DFT results

crystal, space group, case, method, remark, result, experiment
Ga4NP2Sb, P-4m2, -, SevenNet-l3i5 (machine-learned potential), without LO-TO splitting, ω_max(Γ) 346 1/cm, -
InGa5B2Sb8, R3m, -1% uniaxial strain along [11-20], r2SCAN, -, "E(ε) − E(0) 0.779 meV/atom; uniaxial stress (+ tensile, − compressive) -0.935 GPa", -
D022 Al3V, -, -, PBEsol+DMFT, -, calculated E_g 0.00 eV, -
In2NaRbSi2, P4mm, -, r2SCAN, -, cell volume per atom 28.7 Å^3/atom, -
Ir3Si2, P-3m1, -, PBEsol, -, "in-plane ρ_0 × λ (⊥ c) 11.95 10⁻¹⁶ Ω m²; bulk resistivity × MFP, c direction 15.45 10⁻¹⁶ Ω m²; Poisson's ratio from the Hill-averaged bulk and shear moduli 0.315; longitudinal wave velocity of the polycrystalline aggregate 5.278 km s⁻¹; transverse wave speed c_T in a polycrystalline solid 2.743 km s⁻¹; Debye characteristic temperature from elastic data 379.1 K", -
CsI2, C2/m, +6.75% shear deformation between [010] and [100], r2SCAN, -, static dielectric constant ε_0 11.3, -
NaLi2Bi, Immm, -, HSE06, -, cell volume per atom 20.9 Å^3/atom, -
Zn3Au2CuPd6, Cmmm, P = 10 GPa, PET-OMat-S (machine-learned potential), -, cell volume per atom 14.2 Å^3/atom, -
Eu10MgCd, I4/mmm, -, PBEsol, -, net spin moment 6.26 Bohr magnetons per atom, -
AlIn2La, P4/mmm, -, r2SCAN, -, cell volume per atom 25.5 Å^3/atom, -
scheelite ZrGeO4, -, under biaxial strain of +3% in the (001) plane, DD-r²SCANH, -, calculated lowest direct band-gap energy E_dir 6.249 eV, -
Zn2GeSiN4, I-42m, under uniaxial strain of -2% in the [001] direction, PET-OMat-S (machine-learned potential), -, "E(ε) − E(0) 2.579 meV/atom; uniaxial stress (+ tensile, − compressive) -3.754 GPa", -
Au5Y, P4/mmm, -, PET-OMAD-S (machine-learned potential), -, single-crystal elastic constant C44 29.70 GPa; Poisson's ratio from the Hill-averaged bulk and shear moduli 0.397; longitudinal wave velocity of the polycrystalline aggregate 3.241 km s⁻¹; transverse wave speed c_T in a polycrystalline solid 1.342 km s⁻¹; Debye characteristic temperature from elastic data 170.6 K, -
Zr3SSe5, P3m1, -, DSH, -, calculated lowest direct band-gap energy E_dir 1.874 eV, -
Na2InGaSe4, I-42m, -, TM, -, cell volume per atom 28.0 Å^3/atom, -
Ti3HfIn2, P4/mmm, -, PET-MAD-S 1.6 (machine-learned potential), -, shear modulus (VRH average) 49.32 GPa; VRH Young's modulus 125.9 GPa; single-crystal elastic constant C11 164.5 GPa; single-crystal elastic constant C12 39.41 GPa; single-crystal elastic constant C13 71.95 GPa; single-crystal elastic constant C33 150.1 GPa, -
AlAgS2, P3m1, under biaxial strain of -0.5% in the (10-10) plane, PET-OMAD-S (machine-learned potential), without LO-TO splitting, ω_max(Γ) 445 1/cm, -
ZnHf2N, P63/mmc, P = 1.5 GPa, HSE06, -, calculated E_g 0.00 eV, -
SnCuPd2, I4/mmm, -, MACE-MPA-0 (machine-learned potential), -, cell volume per atom 15.7 Å^3/atom, -
gamma-Nb4N3, I4/mmm, -, r2SCAN, -, "near-Fermi-level density of states (DOS, window half-width ≈ 0.2 eV) 0.366 states/eV per atom", -
CsSrP, R-3m, -, SOGGA, -, "near-Fermi-level density of states (DOS, window half-width ≈ 0.2 eV) 0.406 states/eV per atom", -
SnZnAg2S3Te, Cm, -, PBEsol, -, cell volume per atom 24.1 Å^3/atom, -
Mo5W2Ta, I4/mmm, -, r²SCAN+SOC, -, ΔH_f -0.07 eV atom⁻¹, -
CaSr2Sb2, P-3m1, -, PBEsol, -, ρ 4.304 g/cc; mean NN distance 3.266 Å; lattice constant a 5.436 Å; c-axis lattice parameter 6.918 Å; mean Ca-site bond distance (CN = 12) 3.617 Å, -
TaKN2, I-42d, -, PET-MAD-S 1.6+D3(BJ) (machine-learned potential), -, ΔH_f -1.17 eV atom⁻¹, -
BiBaLi, P4/nmm, -, r2SCAN, -, calculated lowest direct band-gap energy E_dir 0.553 eV, -
SnPb5S6, P-3m1, -, optB88-vdW, -, calculated lowest direct band-gap energy E_dir 0.287 eV, -
MgCaSe2, R-3m, in the CaMgS2 lattice, WC, -, calculated E_g 2.05 eV, -
Sn2Zn2P3Sb, C2, -, r2SCAN, -, cell volume per atom 24.6 Å^3/atom, -
AlLuIn2Se5S, P1, -, PBEsol, -, electron band mass 0.12 m_e, -
Pb2YSbO6, C2/m, -, HSE06, without LO-TO splitting, ω_max(Γ) 749 1/cm, -
Fe2Sr3O5, Immm, P = 6 GPa, LDA+U, -, "near-Fermi-level density of states (DOS, window half-width ≈ 0.2 eV) 0.094 states/eV per atom; spin polarisation near the Fermi level 53.69 %; largest on-site spin moment 3.652 μ_B", "Fe2Sr3O5 (Immm): ordered moment = 2.76 μB (for Fe, at 1.4 K, by neutron diffraction, on a powder)"